Formula  Space group  System  experiment  Theory  Remark  Result
rock-salt YS  Fm-3m  -  band gap = 0 eV (a metal, no gap)  PBEsol+SOC  -  computed band gap 0.00 eV
L12 MnPt3  Pm-3m  -  -  SCAN+rVV10  -  energy of formation -0.58 eV/atom
monoclinic C10H24P2O4  C2/m  uniaxial [001] strain of -1%  -  r2SCAN+D3(BJ)  -  energy relative to the unstrained cell 0.221 meV/atom; uniaxial stress, positive in tension 0.003 GPa
MgInAsSe  R3m  -  -  r2SCAN meta-GGA  -  volume 27.7 Å³/atom
ilmenite MgSnO3  -  -  MgSnO3 (phase not stated): optical gap = 3.38 eV (film, direct allowed, spray-deposited from 1:1 Mg:Sn solution, annealed at 500 C, Tauc plot)  HSE06 hybrid DFT  -  computed band gap 4.57 eV
WV2O6  P42/mnm  +0.75% uniaxial strain along [100]  unstrained WV2O6 (P42/mnm): volume = 10.54 Å³/atom (diffraction)  r2SCAN meta-GGA  -  volume 10.5 Å³/atom
tetragonal MnCo2Fe9  P4/mmm  -  -  PBEsol+DMFT  -  largest lasting moment of a d shell in the paramagnet 0.867 μB; largest instantaneous moment of a d shell 2.175 μB; mass enhancement of the quasiparticles 2.038
monoclinic NbMoWSSe5  Cm  (001) plane strained biaxially by +2.4%  -  rev-vdW-DF2  -  density of states within about 0.2 eV of the Fermi level 0.363 states/eV per atom; energy relative to the unstrained cell 14.04 meV/atom; mean in-plane stress, positive in tension 4.603 GPa
monoclinic Cu2GeTe3  Cc  -  -  HSE06 hybrid DFT  doubtful  computed smallest direct gap 0.311 eV
layered perovskite Sr2Nb2O7  Cmc2_1  uniaxial [001] strain of -2.4%  -  r2SCAN meta-GGA  -  mean electron mass 0.96 m_e
triclinic B7N3Sb2As2  P1  -  -  HSE06 hybrid DFT  -  onset of strong absorption (10 per μm) 3.253 eV; reflectance at 589 nm 27.76 %; refractive index at 589 nm 3.227; extinction coefficient at 589 nm 0.001; refractive index at 193 nm 3.268; extinction coefficient at 193 nm 2.292
tetragonal TiAg  I4_1/amd  -  TiAg (P4/nmm): formation enthalpy = -3.199 kJ/mol, or -0.01658 eV/atom (powder, direct synthesis calorimetry)  r2SCAN meta-GGA  -  energy of formation 0.06 eV/atom
orthorhombic SbAlBP3  Imm2  -  -  GGA-PBEsol  -  computed band gap 0.00 eV
triclinic MgGaAlSe2STe  P1  -  -  r2SCAN meta-GGA  -  energy of formation -0.98 eV/atom
trigonal Co3CuAl4  P3m1  -  -  r2SCAN+rVV10  -  elastic constant C13 87.30 GPa; elastic constant C33 177.0 GPa; elastic constant C44 48.96 GPa; largest spin moment on one atom 1.837 μB; Poisson's ratio (Hill average) 0.320; longitudinal speed of sound in a polycrystal 5.978 km/s
monoclinic PdCo2Sn4  C2/m  (100) plane strained biaxially by -0.8%  -  GGA-PBEsol  -  computed band gap 0.00 eV
trigonal Au3InBi  P3m1  (0001) plane strained biaxially by +2%  -  r2SCAN meta-GGA  -  lattice constant a 4.746 Å; lattice constant c 6.033 Å; density 12.91 g/cm³; mean distance to the nearest neighbour 2.828 Å; shortest distance from Au to its first shell of neighbours 2.795 Å; longest distance from Au to its first shell of neighbours 3.667 Å
tetragonal CsCd4Bi3  P4/mmm  -  -  TM  -  volume 32.4 Å³/atom
tetragonal HfVO4  P-42_1m  lattice parameters set to HfNbO4 values  -  LDA+U  -  net moment 0.17 μB/atom
orthorhombic InGa2AlSb4  Aem2  -  -  SevenNet-l3i5+D3(BJ) (machine-learned potential)  -  volume 29.9 Å³/atom
rhombohedral GaBPAs  R3m  (0001) plane strained biaxially by -1.2%  -  optB88-vdW  -  volume 17.4 Å³/atom
orthorhombic SrS3  Aea2  (001) in-plane biaxial strain of +2.4%, no out-of-plane cell relaxation  -  B3LYP  -  computed band gap 2.63 eV
tetragonal CoIr5Si3  I-4m2  -  -  PET-OMat-S (machine-learned potential)  -  elastic constant C44 20.53 GPa; Poisson's ratio (Hill average) 0.410; longitudinal speed of sound in a polycrystal 4.521 km/s; transverse speed of sound in a polycrystal 1.769 km/s; elastic Debye temperature 243.9 K
rhombohedral Na2PdBr6  R-3  -  -  rev-vdW-DF2  -  bulk modulus 17 GPa
orthorhombic PuCoC2  Amm2  (001) plane strained biaxially by +2.25%  -  GGA-PBEsol  without LO-TO splitting  top optical phonon 1196 cm-1
trigonal H2Ca2O3  P-3m1  uniaxial [11-20] strain of -0.8%  -  ωB97X  -  computed smallest direct gap 10.44 eV; median energy of the optical transitions 17.00 eV
ZrTi2Pt2NiGe3  P1  P1 order with 56% unlike pairs  -  HSE06 hybrid DFT  -  energy of formation -0.97 eV/atom
orthorhombic Ca2LaPt2PdGa3  Amm2  external pressure of 9 GPa  -  r2SCAN meta-GGA  doubtful: the k-mesh, or the interpolation on it, may be too coarse  lattice constant a 4.043 Å; lattice constant b 12.07 Å; lattice constant c 6.928 Å
orthorhombic Ni3B2  Immm  -  -  r2SCAN meta-GGA  -  longest distance from Ni to its first shell of neighbours 2.765 Å
cubic Pt7Pd  Fm-3m  external pressure of 6 GPa  -  r2SCAN meta-GGA  -  lattice constant a 7.819 Å; density 20.46 g/cm³; mean distance to the nearest neighbour 2.764 Å; shortest distance from Pd to its first shell of neighbours 2.764 Å; longest distance from Pd to its first shell of neighbours 2.764 Å; change in volume -2.140 %
hexagonal ScNi3Ga2  P6_3/mmc  -  -  PET-OMat-S (machine-learned potential)  -  volume 13.7 Å³/atom
tetragonal Ba2OTe  P4/nmm  (001) plane strained biaxially by -3%  unstrained Ba2OTe (P4/nmm): volume = 31.49 Å³/atom (200 K, diffraction)  GAM  -  volume 32.7 Å³/atom